compound & space group & case & functional & remark & result & lab value \\
\hline
Sn₂Ag₄Se₃STe₂ & #1 & - & r2SCAN0 & - & cell volume per atom 29 Å3/atom & - \\
body-centered cubic Au & - & - & rSCAN & - & cell volume per atom 18 Å3/atom & Au (Fm-3m): volume = 16.88 Å³/atom (293 K, diffraction) \\
Cd₃MgSeTe₃ & #156 & -0.75% [112̄0] uniaxial strain & HSE06 & - & cell volume per atom 33 Å3/atom & - \\
IrAuS₂ & #166 & - & r²SCAN & - & electron band mass 0.38 m_e & - \\
SnIn₂ZnN₄ & #25 & - & vdW-DF2 & - & cell volume per atom 16 Å3/atom & - \\
Li₃Na₃TePo₂ & #44 & - & r²SCAN & - & static dielectric constant ε_0 9 & - \\
NbBiBa₂O₆ & #148 & ε_biax = -2% in the (0001) plane & MS1 & - & theoretical min. direct gap 2.337 eV & NbBiBa2O6 (double perovskite, R-3): smallest direct gap = 3.24 eV (film, UV-vis transmission and reflection) \\
Al₄Ir₅Ge & #123 & +2% axial strain along [110] at fixed cross-section & GGA-PBEsol & doubtful: the k-mesh, or the interpolation on it, may be too coarse; without LO-TO splitting & highest-frequency Γ mode without LO–TO splitting 421 cm^-1 & - \\
Co₂YSi₂ & #139 & in the CaCo₂Si₂ lattice & r²SCAN & - & wavenumber of the lowest-lying optical phonon at the Brillouin zone centre (negative if imaginary) 169.6 cm^-1 & - \\
CrVO4-type InPO₄ & - & - & HSE06 & - & theoretical min. direct gap 4.761 eV & - \\
PbSn4SeTe4 & I4/mmm & - & PET-MAD-S 1.6 (machine-learned potential) & - & cell volume per atom 32 Å3/atom & - \\
TlK₄F₅ & #79 & - & HSE06+BSE & - & electron–hole binding energy of the lowest direct excitonic state 1.775 eV; spectral position of the lowest-energy bright exciton 3.956 eV; refractive index n at 589 nm with electron-hole interaction 1.739 & - \\
PtLa₂Ge₃ & #44 & - & PET-OMAD-S (machine-learned potential) & - & cell volume per atom 23 Å3/atom & - \\
ZnYSi & #109 & in the LaZnSi lattice & r2SCAN+D3(BJ)-ATM+SOC & - & theoretical band-gap energy 0.0 eV & - \\
NbScO₄ & #36 & ε_biax = +2.4% in the (001) plane, all other strains zero & r²SCAN & - & wavenumber of the lowest-lying optical phonon at the Brillouin zone centre (negative if imaginary) 38.31 cm^-1 & - \\
Al₇PAs₅Sb & #160 & - & r²SCAN & without LO-TO splitting & highest-frequency Γ mode without LO–TO splitting 441 cm^-1 & - \\